* VTaTe4 (P2/m): PBE net moment 0.22 μB/atom
* orthorhombic NiZnGeO₄ (#62): r2SCAN net moment 0.00 μB/atom
* orthorhombic CoNi₃B₂ (#42): optB86b-vdW net moment 0.12 μB/atom
* tetragonal TiNbO₄ (#119), (001) biaxial strain, ε = +3.6%: PBE net moment 0.10 μB/atom
* orthorhombic CoNiCu₂ (#65): LDA net moment 0.50 μB/atom
* IrCo6 (Cmcm): PBEsol net moment 1.48 μB/atom
* monoclinic Mn₂STe (#6), +0.75% [100] uniaxial strain: PBEsol net moment 0.00 μB/atom
* L12 Ni₃Pt: LDA net moment 0.60 μB/atom; vs experiment: saturation moment per atom = 0.38 μB (Cu3Au type (L1_2), ordered, annealed, ordered; extrapolated to 0 K)
* NdLaSe₆, 2D form, in the unit cell of NdLaTe₆: PBEsol net moment 0.37 μB/atom
* tetragonal Pt₅Co₄Pd (#83): r2SCAN net moment 1.07 μB/atom
* CoMgCr4O8 (F-43m): HSE03 (remark: not the ground state) net moment 1.07 μB/atom
* tetragonal MgMnTe₂ (#115): PBE+U net moment 0.00 μB/atom
* monoclinic MoV₃O₈ (#12), (001) biaxial strain, ε = -0.75%: r2SCAN net moment 0.42 μB/atom
* tetragonal CuMnSb (#119), +2% [001] uniaxial strain: PBE net moment 0.00 μB/atom
* tetragonal FeCoNi (#107): PBEsol net moment 1.57 μB/atom; vs experiment: Fe0.3333Co0.3333Ni0.3333 (alloy, Fm-3m): saturation moment per atom = 1.7 μB (5 K, SQUID magnetometry)
* monoclinic Sr₃CuCrO₆ (#15): PBE+U net moment 0.00 μB/atom